C9H11NO3 (space group P1) by r2SCAN+rVV10 => volume 8.6 Å³/atom; vs experimental value: volume 9.32 Å³/atom (173 K, diffraction)
LiNi2Al (space group P4/mmm), on the lattice of MgNi2Al by HSE => density of states within about 0.2 eV of the Fermi level 0.341 states/eV per atom, mean Fermi velocity 6.384 10⁵ m/s